DFT results

Q: What does GGA-PBEsol give for a (10-10) film of ZrN (about 11 Å thick)?
A: The unit-cell parameter a is 3.171 Å, the b-axis lattice constant is 5.641 Å, the average nearest-neighbor distance is 2.237 Å and the z$_{max}$ − z$_{min}$ of the atomic positions is 9.469 Å.

Task: estimate the PW91 result for the SrCaSTe (11-20) surface (R3m) (slab thickness = 8.8 Å).
Answer: EA 1.83 eV

Task: estimate the r2SCAN+D3(BJ) result for the (010) surface of Ga3NPAs (Cm) (5.5 Å film) (remark: doubtful: it includes the strain energy of another functional's geometry).
Answer: surface formation energy 1.04 J m⁻²

Q: What does vdW-DF-C09 give for the zincblende CdTe (1 1 0) surface (F-43m) (slab thickness = 11.7 Å)?
A: The ionization potential is 5.20 eV.
Experiment gives it an ionisation energy of 5.8 eV ((110) face).

Q: What does GGA-PBE give for theta-Al$_{2}$O$_{3}$?
A: The unit-cell parameter a is 11.95 Å, the b-axis lattice constant is 2.945 Å, the length of lattice vector c is 5.679 Å, the density is 3.491 g/cc, the average nearest-neighbor distance is 1.806 Å and the β (conventional cell) is 104.0 degrees.
In experiments on it, a = 11.854, b = 2.904, c = 5.622 Å (neutron powder diffraction, on the paper's own axes) and the density is 3.69 g/cm³ (θ).

Q: What does GGA-PBEsol give for a Pb$_\text{Ta}$ center (site 2 of 2) in ordered Ta$_{0.75}$Nb$_{0.25}$C (Cmmm) (1 out of 12)?
A: The substitutional energy is 7.98 eV.

Q: What does HSE06@PBE give for a freestanding sheet of Bi$_{2}$SSe$_{2}$ (R-3m) (1-layer)?
A: The ionization potential is 6.31 eV.

Task: estimate the DFT-LDA result for a film with its surfaces parallel to the (001) planes of Fe$_{3}$Ni$_{2}$ intermetallic (film thickness ca. 13 Å, Miller indices {100} referred to the underlying tetragonal lattice).
Answer: total magnetic moment per atom 1.71 μB/atom

Q: What does GGA-PBE give for a freestanding sheet of ordered As$_{2}$Se$_{2.5}$S$_{0.5}$?
A: The EA is 3.74 eV.

Q: What does GGA-PBE give for the ordered Zr$_{0.5}$Ti$_{0.5}$N (11-20) surface (P-6m2) (slab thickness = 4.6 Å)?
A: The work function is 3.37 eV.

Task: estimate the PBE+D3(BJ) result for Janus PtSSe (P3m1).
Answer: unit-cell parameter a 3.677 Å, length of lattice vector c 4.705 Å, density 9.225 g/cc, average nearest-neighbor distance 2.450 Å and avg. interlayer spacing 4.705 Å

Task: estimate the GGA-PBEsol result for the (110) surface of diamond-cubic Ge (Fd-3m) (4.0 Å film, hydrogen-capped).
Answer: ionization potential 4.89 eV

Q: What does GGA-PBEsol give for the hcp Fe (10-11) surface (P6$_{3}$/mmc) (slab thickness = 11.2 Å) (remark: doubtful: it includes the strain energy of another functional's geometry)?
A: The surface formation energy is 3.67 J m⁻².
Measurements on Fe (Im-3m) find a mean surface energy of 2.1 J/m² (generally measured just below the melting point).

Task: estimate the r²SCAN result for monoclinic Cr$_{5}$Te$_{8}$.
Answer: DOS near E$_{F}$ (about ±0.4 eV) 0.277 states/eV per atom, spin polarization P close to the Fermi level 60.84 % and maximum local spin moment 3.150 μ_B

Q: What does PET-OMAD-S+D3(BJ) (machine-learned potential) give for CdPSe$_{3}$ (R-3)?
A: The volume is 22.5 Å^3/atom.

Q: What does HSE06@PBE give for a film with its surfaces parallel to the (110) planes of zinc telluride (ZnTe) (film thickness ~9 Å)?
A: The theoretical energy band gap is 2.53 eV.